First-principles data

K2TlAsCl6 in R3, +1.6% biaxial strain in the (11-20) plane by HSE06 hybrid DFT (remark: doubtful: the cells may differ in a second way, such as a distortion that only some of them made, so their differences needn't come from the stated change; without LO-TO splitting) -> maximum zone-center phonon frequency (no LO-TO splitting) 261 cm⁻¹
Ca2Cu4SeTe3 in Cm by HSE06 hybrid DFT -> lattice constant a 16.11 Å, b lattice parameter 4.324 Å, unit cell dimension c 7.488 Å, calculated density 5.706 g/cm^3, average distance from each atom to its closest neighbor 2.657 Å, β angle of the conventional unit cell 117.4 degrees
YAgTiS4 in Imma, on the lattice of YAgHfS4 by GW (G0W0@r2SCAN) -> calculated direct gap Eg,dir 1.168 eV
NiAs-type aluminium phosphide, P = 2 GPa by HSE12s -> DOS within ~0.2 eV of EF 0.099 states/eV per atom
AsCNaO in R-3 by SevenNet-0 (machine-learned potential) -> volume per atom 19.0 Å3/atom
B2BiP in R3m, keeping the B2PSb lattice by r2SCAN meta-GGA -> average distance from each atom to its closest neighbor 2.010 Å, mean bond length between the Bi site and its 4 nearest neighbours 2.237 Å
magnesium selenate (MgSeO4) in I-4 by HSE06 hybrid DFT -> volume per atom 19.2 Å3/atom
InSn4Sr in C2/m by optB88-vdW -> DOS within ~0.4 eV of EF 0.429 states/eV per atom
SnGe2STe2 in P3m1 by r2SCAN meta-GGA -> electron effective mass m* 0.23 m_e
CdZn3Se4 in R3m, at 3 GPa by Stillinger-Weber (force field) -> lowest zone-center optical phonon frequency (negative if imaginary) 50.89 cm⁻¹
cadmium cyanamide (CdCN2) in R-3m by r2SCAN meta-GGA -> volume per atom 13.3 Å3/atom; vs expt.: volume 13.10 Å³/atom (diffraction)
AuAl in Pm-3m by r2SCAN meta-GGA -> calculated density 11.55 g/cm^3, average distance from each atom to its closest neighbor 2.755 Å, lattice constant a 3.181 Å, mean bond length between the Au site and its 8 nearest neighbours 2.755 Å; vs expt.: AuAl (monoclinic B31, P21/m): density 10.7 g/cm³
Al2MnTi in P4/mmm by DFT-LDA -> net magnetic moment μ 0.63 μ_B/atom
TaSe2 in P-6m2 by HISS+SOC -> DOS within ~0.4 eV of EF 0.440 states/eV per atom
LaScZn2 in Fm-3m by DFT (PBEsol) -> mean Fermi velocity ⟨vF⟩ 2.622 10⁵ m/s, G_VRH 26.70 GPa, modulus of elasticity (Hill average) 70.28 GPa, C11 86.85 GPa, C12 52.20 GPa, C44 35.67 GPa
AlNbTiW in I4/mmm by RPA@r2SCAN -> enthalpy of mixing ΔH_mix from the P4/mmm end members Ti2WAl and Nb2WAl -24.55 meV/atom
cobalt monoboride (CoB) in I41/amd by LDA (VWN) -> DOS within ~0.2 eV of EF 0.721 states/eV per atom
Cu6Se8SnW in F-43m by PET-MAD-S 1.6 (machine-learned potential) -> bulk modulus 52 GPa
LaSnSiSb in Pmmm by PET-OMat-S (machine-learned potential) -> frequency of the highest optical mode at Γ in the computed cell 168.2 cm⁻¹
AgAuClI in Cm by DFT (PBEsol) -> volume per atom 32.8 Å3/atom
GaPZr2 in Cmcm by HSE06 hybrid DFT -> lowest zone-center optical phonon frequency (negative if imaginary) 75.97 cm⁻¹
BGa3NSb3 in Cm by r2SCAN meta-GGA -> average first-shell bond length around the Sb site 2.558 Å
InGaAl3Sb5 in R3m by r2SCAN meta-GGA -> calculated density 4.769 g/cm^3, average distance from each atom to its closest neighbor 2.682 Å, lattice constant a 4.413 Å, unit cell dimension c 54.15 Å, mean bond length between the Sb site and its 4 nearest neighbours 2.705 Å
Zr2S3Se in P-3m1 by r2SCAN meta-GGA -> orientationally averaged effective hole mass (harmonic average) 0.728 m_e